Calculations on Gadox (Gd$_2$O$_2$S) with r2SCAN yield a largest atomic moment of 6.86 μB, a magnetisation of 0.00 T and a lead of parallel spins over the best other order of -6 meV per magnetic atom. In the lab, it shows an ordered moment of 6.78 μB (powder, for Gd, 1.8 K, magnetisation plateau above 12 T).